DFT results

Ga2Ge (space group I4/mcm); MACE-MPA-0 (machine-learned potential); formation energy: 0.1 eV per atom
rock-salt CaTe (space group Fm-3m); PBEsol; density: 4.455 g/cm³; mean distance to the nearest neighbour: 3.150 Å; lattice constant a: 6.299 Å; mean distance from the Ca site to its 6 nearest neighbours: 3.150 Å [expt.: density 4.33 g/cm³ (B1), a = 6.345 Å (rocksalt)]
PbAu3 (space group Pm-3m); PBEsol; density: 16.99 g/cm³; mean distance to the nearest neighbour: 3.021 Å; lattice constant a: 4.272 Å; mean distance from the Au site to its 12 nearest neighbours: 3.021 Å
rock-salt PbSe (space group Fm-3m), +2.25% biaxial strain in the (001) plane; PBEsol; computed smallest direct gap: 0.287 eV [expt.: unstrained PbSe (rocksalt, Fm-3m): smallest direct gap 0.29 eV (300 K, direct)]
chalcopyrite AgGaS2 (space group I-42d); PBEsol; hole mass (harmonic mean over directions): 0.350 m_e; shear modulus (Hill average): 21.90 GPa; Young's modulus (Hill average): 59.69 GPa; elastic constant C11: 94.18 GPa; elastic constant C12: 65.12 GPa; elastic constant C13: 62.64 GPa [expt.: shear modulus 19 GPa, Young's modulus 52 GPa, C11 87.9 GPa (chalcopyrite, Brillouin scattering), C12 58.4 GPa (tetragonal, single crystal, 298 K), C13 59.2 GPa (chalcopyrite, Brillouin scattering)]
AlAgTi (space group I4mm); MACE-MPA-0 (machine-learned potential); elastic constant C44: 85.72 GPa; Poisson's ratio (Hill average): 0.299; longitudinal speed of sound in a polycrystal: 5.516 km/s; transverse speed of sound in a polycrystal: 2.955 km/s; elastic Debye temperature: 386.5 K
Cu; PBE; volume: 12 Å³ per atom [expt.: volume 11.49 Å³/atom (180 K, diffraction)]
SrBaNBr (space group P2/m); PBEsol; transverse speed of sound in a polycrystal: 2.148 km/s; elastic Debye temperature: 239.8 K